Calculations on Ca2Co3O8 (calcium cobalt oxide) (space group No. 2) (element: O) with r²SCAN+U yield an energy of a vacancy of O in a face of 1.02 eV.
Calculations on the (111) surface of Mg4Rh7As6 (space group Im-3m) with RPBE yield an adsorption energy of H by RPBE of -0.26 eV, an adsorption energy of CH3 by RPBE of 0.79 eV and an adsorption energy of H less that of CH3 by RPBE of -1.04 eV.
Calculations on GeNF (space group No. 164) with DD-RSH-CAM with spin-orbit coupling yield a theoretical excess of the least direct gap over the band gap by DD-RSH-CAM of 0.40 eV.
With r²SCAN+U, we obtain for Ba5VMo4O20 (space group P-1) a volume of 16.7 Å³ per atom.
With r²SCAN+rVV10, we obtain for the Pb2Ca3As2Se2(0001) surface (space group No. 164) a surface energy of 0.22 J/m².
Calculations on Co8Al12Ge3Si (space group R-3m) with r2SCAN yield a density of 5.60 g/cm³, an energy above competing phases of 83 meV/atom, a cohesive energy of 4.37 eV/atom and a states at Fermi level of 0.26 per eV per atom.
Calculations on Cs3NaCd4Te6 (cesium sodium cadmium telluride) (space group No. 5) with r²SCAN+rVV10 yield a density of 5.27 g/cm³ and a cohesive energy of 2.60 eV/atom.
With r2SCAN, we obtain for HfTaMoC3 (hafnium tantalum molybdenum carbide) (space group No. 63) a volume of 11.2 Å³ per atom.
Calculations on the L21 AlFeCo2(111) surface with r2SCAN yield a surface energy of 2.98 J/m².
With HSE06, we obtain for MnSn2O5 (manganese tin oxide) (space group No. 63) a largest atomic moment of 4.11 μB, a magnetisation of 0.00 T and a lead of parallel spins over the best other order of -10 meV per magnetic atom.
With PBEsol, we obtain for ReZnSiO2N2 (space group No. 8) a magnetic moment of 0.00 μB per atom.
Calculations on the (111) surface of BeIr2O4 (space group Pnma) with r2SCAN (remark: may be polar) yield a surface energy of 1.95 J/m².
With r²SCAN+rVV10, we obtain for As4S3 (space group P213) a formation energy of -0.11 eV per atom.
Calculations on Na2Si2O5 (space group No. 14) with r2SCAN yield a volume of 12.9 Å³ per atom. Experimentally, Na2Si2O5 (P21/c) has a volume of 12.80 Å³/atom (diffraction).
With r2SCAN, we obtain for the (10-11) surface of MgCu3 (space group R3m) a surface energy of 1.41 J/m².
With r²SCAN+rVV10, we obtain for Ba2SrLa5Ga12 intermetallic (space group No. 25) a formation energy of -0.68 eV per atom.
Calculations on Sr3MgOs2Si3 (strontium magnesium osmium silicide) (space group No. 129) with PBEsol yield a bulk modulus of 46 GPa.
Calculations on Mn2Au3 (space group P4132) with r2SCAN yield a volume of 16.5 Å³ per atom.
Calculations on the (211) face of RbWO3 (rubidium tungsten oxide) (space group No. 221) with PBEsol yield a work function of 2.81 eV.
With r2SCAN, we obtain for RaCd30S31 (radium cadmium sulfide) (space group No. 148) a bulk modulus of 78 GPa.
With r2SCAN, we obtain for the (100) face of Ti4CuAu3 intermetallic (space group No. 25) a surface energy of 1.74 J/m².
With r2SCAN, we obtain for LuCo4Si2 (lutetium cobalt silicide) (space group No. 136) (remark: the magnetic order is undecided) a magnetic moment of 0.77 μB per atom.
Calculations on a neutral oxygen vacancy defect (Vac_O) in MnHfO3 (manganese hafnium oxide) (space group No. 73) (under oxygen-rich conditions) with r²SCAN+U yield a formation energy of 6.33 eV.
Calculations on PtBr2F2 (space group No. 14) with G0W0@r²SCAN yield a theoretical band gap by G0W0 of 2.87 eV.